Calculated properties

At the HSE level, Al incorporated on the Si sublattice (AlSi) (site 1 of 2) in C₂SiTi (space group P3m1) (sublattice concentration 1/8) shows a computed largest energy gap near the Fermi level of 1.203 eV, a computed occupied-unoccupied gap of 0.000 eV, a net spin magnetic moment per cell of 1 μB and a maximum site-projected spin moment of 0.144 μB. At the B3LYP level, Cd incorporated on the Al sublattice (CdAl) in AlInN₄Sc₂ (space group Pmm2) (sublattice concentration 1/4) (remark: doubtful: a missing or small moment may come from starting with too little spin, or none) shows a computed largest energy gap near the Fermi level of 2.422 eV, a net spin magnetic moment per cell of 0.000 μB and a maximum site-projected spin moment of 0.000 μB. At the r²SCAN level, HgMg₃STe₃ (space group P3m1) shows a computed largest energy gap near the Fermi level of 1.052 eV and a computed occupied-unoccupied gap of 1.052 eV. Measurements on undoped MgO (rocksalt, Fm-3m) find a band gap of 7.5 eV (approximate value). At the PBEsol+D3(BJ) level, neutral interstitial Mg (Mgᵢ) in sodalite-type MgO (simulation box of 24 atoms) (remark: doubtful) shows a computed largest energy gap near the Fermi level of 1.640 eV. According to HSE, Te incorporated on the I sublattice (TeI) in a sheet of BrIMg (sublattice concentration 1/12) has a computed largest energy gap near the Fermi level of 3.188 eV, a computed occupied-unoccupied gap of 0.712 eV, a net spin magnetic moment per cell of 1 μB and a maximum site-projected spin moment of 0.393 μB. According to HSE, O incorporated on the N sublattice (ON) (site 2 of 4) in Ge₃N₄ (space group P31c) (sublattice concentration 1/16) has a computed largest energy gap near the Fermi level of 2.852 eV and a computed occupied-unoccupied gap of 0.000 eV. According to PBE0, N incorporated on the C sublattice (NC) (next to 1 Si) in C₂HfSi (space group P3m1) (sublattice concentration 1/16) has a computed largest energy gap near the Fermi level of 1.257 eV, a computed occupied-unoccupied gap of 0.773 eV, a net spin magnetic moment per cell of 1 μB and a maximum site-projected spin moment of 0.108 μB. Experimentally, MgO2Zn (alloy, P63mc) has a band gap of 4.5 eV (film). According to GGA-PBE, a neutral vacant Mg site (VMg) in MgO₂Zn (space group R-3m) (-1.6% equibiaxial strain in (0001) ∥ cubic {111}, supercell size: 28 atoms) (remark: doubtful: the moment doesn't fit the electron count, so bands are partly filled on this k-mesh) has a computed largest energy gap near the Fermi level of 2.733 eV and a computed occupied-unoccupied gap of 0.000 eV. According to HSE, Al₁₂CIn₆N₁₇ (space group Cm) (remark: doubtful) has a computed largest energy gap near the Fermi level of 1.131 eV and a computed occupied-unoccupied gap of 1.131 eV. Experiment gives In0.25Ga0.75As (alloy, F-43m) a band gap of 1.18 eV (film, strained on GaAs, optical measurement). At the DFT-LDA level, a neutral vacant As site (VAs) (next to 2 Ga and 2 In) in As₄Ga₃In (space group Amm2) (simulation box of 32 atoms) shows a computed largest energy gap near the Fermi level of 0.231 eV and a computed occupied-unoccupied gap of 0.000 eV. At the PBE0@PBE level, SnSi3 (space group R3m) shows a computed largest energy gap near the Fermi level of 1.287 eV and a computed occupied-unoccupied gap of 1.287 eV. According to WC, a neutral Y-on-Ga antisite in YScGaN3 (space group P3m1) (24-atom cell) has a computed largest energy gap near the Fermi level of 0.330 eV and a computed occupied-unoccupied gap of 0.330 eV. According to GGA-PBEsol, a neutral vacant Se site (VSe) in I₂Li₄Se₂Sr (space group P4/mmm) (simulation box of 36 atoms) has a computed largest energy gap near the Fermi level of 1.510 eV and a computed occupied-unoccupied gap of 0.220 eV. According to HSE06@PBE, a neutral Cl-on-Br antisite (ClBr) in BrCl₂Na₃ (space group P-6m2) (simulation box of 24 atoms) has a computed largest energy gap near the Fermi level of 5.127 eV and a computed occupied-unoccupied gap of 5.127 eV. According to HSE, Al incorporated on the Si sublattice (AlSi) in GeN₂OSi (space group Cm) (dopant: Al, 25%) has a computed largest energy gap near the Fermi level of 3.738 eV, a computed occupied-unoccupied gap of 0.212 eV, a net spin magnetic moment per cell of 0.993 μB and a maximum site-projected spin moment of 0.298 μB. At the PBE+D3(BJ) level, Al₂GaInO₆ (space group R3) shows a computed largest energy gap near the Fermi level of 3.177 eV and a computed occupied-unoccupied gap of 3.177 eV. Experimentally, undoped As2Te3 (monoclinic, C2/m) has a band gap of 1.0 eV (0 K). At the HSE06@PBE level, a neutral vacant Te site (VTe) (site 1 of 3) in As₂Te₃ (space group C2/m) (simulation box of 30 atoms) shows a computed largest energy gap near the Fermi level of 0.430 eV. As measured, undoped N4Si3 (P31c) has an optical gap of 5.6 eV (powder, diffuse reflectance edge). According to r2SCAN+D3(BJ), C incorporated on the N sublattice (CN) (site 4 of 4) in alpha-N₄Si₃ (sublattice concentration 1/16) has a computed largest energy gap near the Fermi level of 3.189 eV and a computed occupied-unoccupied gap of 1.754 eV. At the DFT-LDA level, Sn3GeO8 (space group Immm) shows a computed largest energy gap near the Fermi level of 0.970 eV and a computed occupied-unoccupied gap of 0.970 eV. At the HSE06@PBE level, tetragonal SiS2 (space group I-42d) shows a computed largest energy gap near the Fermi level of 4.314 eV and a computed occupied-unoccupied gap of 4.314 eV. According to HSE, a neutral Ge-on-Sn antisite (next to 3 S and 3 Se) in a sheet of Sn2GeS2Se4 (27-atom cell) has a computed largest energy gap near the Fermi level of 1.150 eV and a computed occupied-unoccupied gap of 1.150 eV. At the GGA-PBE level, LiNbO3-type FeO₃Sc shows a computed largest energy gap near the Fermi level of 1.051 eV and a computed occupied-unoccupied gap of 1.051 eV. According to HSE06@PBE, Te incorporated on the Cl sublattice (TeCl) (next to 6 K) in Cl₆CsK₅ (space group C2/m) (dopant: Te, 8.33%) (remark: doubtful) has a computed largest energy gap near the Fermi level of 2.775 eV, a net spin magnetic moment per cell of 1 μB and a maximum site-projected spin moment of 0.351 μB. As measured, Al3GaO6 (alloy, R-3c) has a band gap of 7.88 eV (film, XPS energy-loss onset). According to AM05, a neutral Li interstitial (Liᵢ) in Al₃GaO₆ (space group R3) (simulation box of 40 atoms) has a computed largest energy gap near the Fermi level of 4.710 eV and a computed occupied-unoccupied gap of 0.000 eV. Experiment gives SiO2 (phase not stated) a band gap of 9.0 eV (indirect). At the PBE0@PBE level, coesite (SiO2) (space group C2/c) shows a computed largest energy gap near the Fermi level of 8.483 eV and a computed occupied-unoccupied gap of 8.483 eV. At the r²SCAN level, C₅GeSi₆ (space group P31m) shows a computed largest energy gap near the Fermi level of 1.864 eV and a computed occupied-unoccupied gap of 1.864 eV. At the HSE06@PBE level, a neutral vacant Te site (VTe) (site 5 of 7) in Bi₂GeSb₂Te₇ (space group P3m1) (simulation box of 36 atoms) shows a computed largest energy gap near the Fermi level of 0.492 eV and a computed occupied-unoccupied gap of 0.492 eV. When undoped AsB6 (R-3m) is measured, the band gap is 3.47 eV (0 K, photoluminescence at 8-294 K). At the SCAN level, C incorporated on the B sublattice (CB) (next to 6 B) in AsB₆ (space group R-3m) (sublattice concentration 1/24) shows a computed largest energy gap near the Fermi level of 2.693 eV and a computed occupied-unoccupied gap of 0.000 eV. At the HSE06@PBE level, a neutral vacant Se site (VSe) (site 6 of 7) in SSe₇W₄ (space group P3m1) (simulation box of 36 atoms) (remark: doubtful) shows a computed largest energy gap near the Fermi level of 0.772 eV. At the GGA-PBE level, a substitutional potassium impurity at the rubidium site in elpasolite F6FeNaRb2 (1/8 substitution) shows a computed largest energy gap near the Fermi level of 1.585 eV and a computed occupied-unoccupied gap of 1.585 eV. According to HSE, a neutral vacant F site (VF) in CdF₆Pt (space group R-3) (simulation box of 32 atoms) has a computed largest energy gap near the Fermi level of 3.163 eV, a computed occupied-unoccupied gap of 3.163 eV, a net spin magnetic moment per cell of 1 μB and a maximum site-projected spin moment of 0.476 μB. According to PBE+D3(BJ), a neutral vacant S site (VS) (site 3 of 4) in HfS₄Zr (space group P-3m1) (simulation box of 36 atoms) (remark: doubtful: the moment doesn't fit the electron count, so bands are partly filled on this k-mesh) has a computed largest energy gap near the Fermi level of 0.606 eV and a computed occupied-unoccupied gap of 0.000 eV.